DFT results

HSE06@PBE run on magnesium zinc oxide (MgZn5O6) (#156) finished: calculated largest spacing between adjacent energy levels near the Fermi level = 2.838 eV, calculated occupied-unoccupied gap = 2.838 eV
PBE0@PBE run on HfSSe (P-3m1) finished: calculated largest spacing between adjacent energy levels near the Fermi level = 1.812 eV, calculated occupied-unoccupied gap = 1.812 eV
DFT (r2SCAN) run on SnGeSiN4 (#9), neutral interstitial Li atom (Li_i), periodic cell with 28 atoms finished: calculated largest spacing between adjacent energy levels near the Fermi level = 1.934 eV, calculated occupied-unoccupied gap = 0.000 eV
DFT (LDA) run on Sn3GeO8 (#71), Sb atom occupying a Sn lattice site (SbSn) (site 2 of 2), 1 in every 6 substituted finished: calculated largest spacing between adjacent energy levels near the Fermi level = 0.575 eV, calculated occupied-unoccupied gap = 0.000 eV
DFT (r2SCAN) run on tantalum oxide (Ta2O5) (#65), As atom occupying an O lattice site (AsO) (site 3 of 3), 1 in every 20 substituted finished: calculated largest spacing between adjacent energy levels near the Fermi level = 0.788 eV, calculated occupied-unoccupied gap = 0.788 eV [lab value: undoped Ta2O5 (phase not stated): band gap 3.9 eV]
DFT (r2SCAN) run on scandium aluminum nitride (Sc5AlN6) (#10), O atom occupying a N lattice site (ON) (site 3 of 4), 1 in every 12 substituted finished: calculated largest spacing between adjacent energy levels near the Fermi level = 0.722 eV, calculated occupied-unoccupied gap = 0.000 eV
DFT (LDA) run on Mo2Se3Te (#156) finished: calculated largest spacing between adjacent energy levels near the Fermi level = 0.513 eV, calculated occupied-unoccupied gap = 0.513 eV [lab value: Mo2Se3Te (alloy, P63/mmc): optical gap 1.42 eV (1 layer, photoluminescence peak)]
PBEsol+D3(BJ) run on B3As2Sb (#156), Si atom occupying an As lattice site (SiAs) (site 1 of 2), 1 in every 8 substituted finished: calculated largest spacing between adjacent energy levels near the Fermi level = 0.676 eV, calculated occupied-unoccupied gap = 0.000 eV
DFT (r2SCAN) run on GeSi2O6 (#5) finished: calculated largest spacing between adjacent energy levels near the Fermi level = 5.579 eV, calculated occupied-unoccupied gap = 5.579 eV
DFT (r2SCAN) run on BeZn3S4 (R3m) finished: calculated largest spacing between adjacent energy levels near the Fermi level = 3.191 eV, calculated occupied-unoccupied gap = 3.191 eV
optB88-vdW run on Cs3RbF4 (Pm-3m) finished: calculated largest spacing between adjacent energy levels near the Fermi level = 5.317 eV, calculated occupied-unoccupied gap = 5.317 eV
DFT (PBEsol) run on sodium magnesium silver oxide (Na5MgAg2O4) (#5), closely spaced impurity pair finished: calculated largest spacing between adjacent energy levels near the Fermi level = 0.626 eV, calculated occupied-unoccupied gap = 0.000 eV
hybrid DFT (HSE06) run on gallium sulfide (GaS), Sb atom occupying a S lattice site (SbS) in a sheet, 1 in every 18 substituted finished: calculated largest spacing between adjacent energy levels near the Fermi level = 2.011 eV, calculated occupied-unoccupied gap = 0.765 eV, total spin moment per cell = 1 Bohr magnetons, highest spin moment of any atom = 0.252 Bohr magnetons
PBE+D3 run on SnSi3O8 (#65), N atom occupying an O lattice site (NO) (next to 2 Si and 1 Sn), with 12.5% nitrogen finished: calculated largest spacing between adjacent energy levels near the Fermi level = 2.537 eV, calculated occupied-unoccupied gap = 0.584 eV
r²SCAN+D3(BJ) run on W4S7Te (#156) finished: calculated largest spacing between adjacent energy levels near the Fermi level = 0.301 eV, calculated occupied-unoccupied gap = 0.301 eV
HSE06@PBE run on Ge4SSeTe2 (#6), neutral Te on the Se site (TeSe), -1.5% biaxial strain in the (010) plane of the ordered structure, 32-atom supercell finished: calculated largest spacing between adjacent energy levels near the Fermi level = 0.344 eV, calculated occupied-unoccupied gap = 0.344 eV
DFT (r2SCAN) run on zirconium tin sulfide (ZrSn2S6), P atom occupying a S lattice site (PS) (next to 1 Sn and 2 Zr) in a sheet, with 16.7% phosphorus finished: calculated largest spacing between adjacent energy levels near the Fermi level = 0.352 eV, calculated occupied-unoccupied gap = 0.000 eV
PBE+D3(BJ) run on Al3BP4 (Cm) finished: calculated largest spacing between adjacent energy levels near the Fermi level = 0.844 eV, calculated occupied-unoccupied gap = 0.844 eV
GFN1-xTB (tight binding) run on 21R-SiC (R3m) finished: calculated largest spacing between adjacent energy levels near the Fermi level = 2.195 eV, calculated occupied-unoccupied gap = 2.195 eV [lab value: band gap 2.86 eV (21R, 4.2 K, indirect, exciton gap (exciton binding energy not added))]
DFT (r2SCAN) run on indium gallium aluminum oxide (InGa2AlO6) (#146), Pb atom occupying an Al lattice site (PbAl), 1 in every 4 substituted finished: calculated largest spacing between adjacent energy levels near the Fermi level = 1.657 eV, calculated occupied-unoccupied gap = 0.000 eV
DFT (PBEsol) run on RbSn2AsBr2 (#187), neutral vacancy on the Sn sublattice (VSn), periodic cell with 24 atoms finished: calculated largest spacing between adjacent energy levels near the Fermi level = 0.546 eV, calculated occupied-unoccupied gap = 0.546 eV
HSEsol run on lanthanum copper indium oxide (LaCu2InO4) (#12), N atom occupying an O lattice site (NO) (2-fold site), doped with 12.5% nitrogen, biaxially strained by +2% in the ordered crystal's own (001) plane (remark: doubtful) finished: calculated largest spacing between adjacent energy levels near the Fermi level = 1.466 eV
DFT (PBEsol) run on scandium aluminum nitride (ScAl3N4) (#221), neutral Sc on the Al site (ScAl), periodic cell with 32 atoms finished: calculated largest spacing between adjacent energy levels near the Fermi level = 1.331 eV, calculated occupied-unoccupied gap = 1.331 eV
DFT (PBE) run on scandium aluminum oxide (ScAlO3) (#161), neutral Al on the Sc site (AlSc), periodic cell with 40 atoms finished: calculated largest spacing between adjacent energy levels near the Fermi level = 4.682 eV, calculated occupied-unoccupied gap = 4.682 eV